Simulation summary

Crystal & Symmetry & Case & Method & Remark & Result & observed \\
\hline
orthorhombic Al$_{3}$Cu$_{2}$Rh & Fmm2, No. 42 & external pressure of 5 GPa & PBEsol & - & calculated band gap 0.0 eV & - \\
trigonal HfPbN$_{2}$ & P3m1, No. 156 & - & HSE06 & - & calculated min. direct gap 1.810 eV & - \\
monoclinic CuAgS$_{2}$ & P2$_{1}$/c, No. 14 & (001) biaxial strain, ε = +1.5% & PBE & - & lattice parameter along the a axis 5.682 angstrom; unit-cell parameter b 4.805 angstrom; c lattice constant 6.007 angstrom; density ρ 4.893 g/cc; ⟨d$_{NN}$⟩ 2.321 angstrom; distance from sulfur to the closest atom in its first coordination shell 2.275 angstrom & - \\
GeSi6C7 & R3m & +1% uniaxial strain along [11-20] & PBE & - & average volume per atom 11 A^3/atom & - \\
monoclinic SnMg$_{2}$GeN$_{4}$ & Pc, No. 7 & +2% equibiaxial strain in (001), other strain components zero & PBEsol & - & orientationally averaged effective hole mass (harmonic average) 0.469 m_0; strain-induced change in total energy 9.637 meV/atom; avg. in-plane stress (+ = tension) 5.993 GPa & - \\
SnSe (tin selenide) & - & sheet & LDA & - & lattice parameter along the a axis 4.195 angstrom; ⟨d$_{NN}$⟩ 2.681 angstrom; out-of-plane distance between the outermost atoms 2.682 angstrom & - \\
cubic TaC (tantalum carbide) & F$\bar{4}$3m, No. 216 & - & SCAN & - & density of states within about 0.2 eV of the Fermi energy 0.314 states/eV per atom; mean Fermi velocity ⟨v$_{F}$⟩ 7.688 10⁵ m/s & - \\
monoclinic GaIn$_{3}$N$_{4}$ & C2/m, No. 12 & (001) biaxial strain, ε = -0.8% & PBEsol & - & electron effective mass 0.09 m_0 & - \\
GaAl3As4 & Cm & - & revPBE+D3(BJ) & - & calculated band gap 1.2 eV & Ga0.25Al0.75As (alloy, F-43m): band gap 2.0 eV (300 K, indirect, Schottky barrier photoresponse) \\
rhombohedral NbCu$_{2}$SbO$_{6}$ & R$\bar{3}$, No. 148 & - & PBE & - & average volume per atom 11 A^3/atom & - \\
rutile magnesium fluoride & - & +1.6% axial strain along [110] at fixed cross-section & vdW-DF-C09 & - & orientationally averaged effective hole mass (harmonic average) 3.140 m_0; strain-induced change in total energy 1.859 meV/atom; axial stress under uniaxial loading (tensile positive) 3.238 GPa & - \\
hexagonal Ru$_{2}$Sc$_{2}$AsP & P$\bar{6}$, No. 174 & - & PBE & doubtful: it includes the strain energy of another functional's geometry & ΔE$_{f}$ -1.0 eV atom⁻¹ & - \\
orthorhombic Al$_{5}$PAs$_{2}$Sb$_{2}$ & Imm2, No. 44 & - & PBE & - & average volume per atom 25 A^3/atom & - \\
NiAs-type molybdenum mononitride & - & (0001) biaxial strain, ε = +2% & PET-OMAD-S (machine-learned potential) & - & average volume per atom 10 A^3/atom & unstrained MoN (P63mc): volume 10.01 Å³/atom (diffraction) \\
W$_{4}$S$_{3}$O$_{5}$ & - & sheet & PBE0@PBE & doubtful & conduction band minimum below the vacuum level 3.1 eV & - \\
MoTiTe$_{4}$ & - & sheet, uniaxial Δa/a$_{0}$ = -1%, with a the shortest lattice vector & PBEsol & - & density of states within about 0.2 eV of the Fermi energy 0.618 states/eV per atom; strain-induced change in total energy 0.755 meV/atom; uniaxial membrane stress (negative in compression) -0.806 N/m & - \\